First-principles data

SrAuSb (strontium gold antimonide) (P$\bar{6}$m2), +0.8% strain applied along the [11$\bar{2}$0] axis by BEEF-vdW → density of states N(E) averaged over approximately E$_F$ ± 0.2 eV 0.082 states/eV per atom, energy difference ΔE with respect to the unstrained lattice 0.466 meV/atom, axial stress under uniaxial loading (tensile positive) 0.640 GPa
BaYPt2 (P4/mmm), on the lattice of CaYPt2 by HSE06 → density of states N(E) averaged over approximately E$_F$ ± 0.2 eV 0.281 states/eV per atom, avg. Fermi velocity v$_F$ 8.100 10⁵ m/s
2Ha-tantalum diselenide, under +1.12% shear between [1$\bar{1}$00] and [0001] by HSE06+D3(BJ) → density of states N(E) averaged over approximately E$_F$ ± 0.2 eV 0.647 states/eV per atom, energy difference ΔE with respect to the unstrained lattice 0.113 meV/atom, shear stress component 0.159 GPa
Co$_2$CaSiGe (I4mm) by WC → density of states N(E) averaged over approximately E$_F$ ± 0.2 eV 0.438 states/eV per atom
intermetallic VNb$_2$ (I4/mmm), constrained to the VMo$_2$ lattice by SCAN+rVV10 → density of states N(E) averaged over approximately E$_F$ ± 0.2 eV 1.323 states/eV per atom, avg. Fermi velocity v$_F$ 4.625 10⁵ m/s
intermetallic NbTa$_2$W$_3$ (P4/mmm) by OFR2 → density of states N(E) averaged over approximately E$_F$ ± 0.2 eV 0.757 states/eV per atom
LuAuGe (lutetium gold germanide) (P6$_3$mc), -1% strain applied along the [1$\bar{1}$00] axis by r2SCAN (remark: doubtful: the average over energy may be far from the value at the Fermi level itself, and can even change the other way) → density of states N(E) averaged over approximately E$_F$ ± 0.2 eV 0.189 states/eV per atom
iron monoboride (Cmcm), under +4.5% shear between [100] and [001] by LDA → density of states N(E) averaged over approximately E$_F$ ± 0.2 eV 0.816 states/eV per atom, avg. Fermi velocity v$_F$ 2.705 10⁵ m/s, spin polarization ratio near the Fermi energy -46.41 %, maximum local spin moment 1.393 Bohr magnetons, energy difference ΔE with respect to the unstrained lattice 11.42 meV/atom, shear stress component 10.71 GPa [measured: unstrained FeB (Pnma): ordered moment 1.1 μB (for Fe, 4 K, magnetisation)]
ThSi2-type yttrium disilicide (I4$_1$/amd), (001) plane strained biaxially by +1.5% by SCAN → density of states N(E) averaged over approximately E$_F$ ± 0.2 eV 0.449 states/eV per atom
NiSi2P3 (Imm2) by r2SCAN → density of states N(E) averaged over approximately E$_F$ ± 0.2 eV 0.217 states/eV per atom
Ba2Au2Zn (Immm), on the lattice of Ba2Rh2Zn by TM → density of states N(E) averaged over approximately E$_F$ ± 0.2 eV 0.526 states/eV per atom
NiAs-type titanium monosulfide by WC → density of states N(E) averaged over approximately E$_F$ ± 0.2 eV 0.641 states/eV per atom, avg. Fermi velocity v$_F$ 2.720 10⁵ m/s
intermetallic Sc$_2$HfIr$_2$ (P$\bar{3}$m1) by LAK → density of states N(E) averaged over approximately E$_F$ ± 0.2 eV 0.562 states/eV per atom
intermetallic NiCuAl$_2$ (I$\bar{4}$m2) by HSE06 → density of states N(E) averaged over approximately E$_F$ ± 0.2 eV 0.263 states/eV per atom, avg. Fermi velocity v$_F$ 8.839 10⁵ m/s, C$_{11}$ 166.0 GPa, C$_{12}$ 171.9 GPa, C$_{13}$ 94.49 GPa, C$_{33}$ 225.0 GPa
Al3B2P3Sb2 (R3m) by optB86b-vdW → density of states N(E) averaged over approximately E$_F$ ± 0.2 eV 0.128 states/eV per atom
LaMn$_2$Si$_2$ (lanthanum manganese silicide) (I4/mmm) by mBEEF → density of states N(E) averaged over approximately E$_F$ ± 0.2 eV 0.639 states/eV per atom, spin polarization ratio near the Fermi energy -51.18 %, maximum local spin moment 3.790 Bohr magnetons [measured: ordered moment 2.4 μB (for Mn, roughly, the total moment in a canted structure, at 2 K, by neutron diffraction)]
Hf$_2$Zr$_2$O (hafnium zirconium oxide) (P4/mmm) by HISS → density of states N(E) averaged over approximately E$_F$ ± 0.2 eV 0.490 states/eV per atom
intermetallic Y$_2$ZrCu$_3$ (P$\bar{3}$m1) by r2SCAN → density of states N(E) averaged over approximately E$_F$ ± 0.2 eV 0.889 states/eV per atom, intraband plasma frequency ω$_p$ (isotropic average) 3.589 eV, Drude plasma frequency for light polarized in the basal plane 3.716 eV, unscreened plasma frequency along c 3.319 eV, direction-averaged ρλ 15.20 10⁻¹⁶ Ω m², resistivity–mean free path product in the basal plane 14.49 10⁻¹⁶ Ω m²
BaCa2Mg (Fm-3m) by PBEsol → density of states N(E) averaged over approximately E$_F$ ± 0.2 eV 0.770 states/eV per atom, modulus of rigidity (Hill average) 12.22 GPa, Hill Young's modulus E$_H$ 29.73 GPa, C$_{11}$ 26.58 GPa, C$_{12}$ 12.99 GPa, C$_{44}$ 18.08 GPa
Mg2AuZn3 (R-3m) by r2SCAN+SOC → density of states N(E) averaged over approximately E$_F$ ± 0.2 eV 0.245 states/eV per atom
VCr$_3$B$_2$ (vanadium chromium boride) (Fmm2), -0.8% strain applied along the [001] axis by vdW-DF3-opt2 → density of states N(E) averaged over approximately E$_F$ ± 0.2 eV 0.815 states/eV per atom, energy difference ΔE with respect to the unstrained lattice 0.843 meV/atom, axial stress under uniaxial loading (tensile positive) -3.546 GPa
CsNaHgF$_6$ (cesium sodium mercury fluoride) (P3m1) by mTASK (remark: doubtful: the average over energy may be far from the value at the Fermi level itself, and can even change the other way) → density of states N(E) averaged over approximately E$_F$ ± 0.2 eV 0.986 states/eV per atom
La$_2$CdSi (lanthanum cadmium silicide) (Fm$\bar{3}$m) by MS0 → density of states N(E) averaged over approximately E$_F$ ± 0.2 eV 0.636 states/eV per atom, avg. Fermi velocity v$_F$ 3.836 10⁵ m/s
intermetallic LuY$_2$Cu (P4/mmm) by HSE06 → density of states N(E) averaged over approximately E$_F$ ± 0.2 eV 1.032 states/eV per atom, avg. Fermi velocity v$_F$ 2.822 10⁵ m/s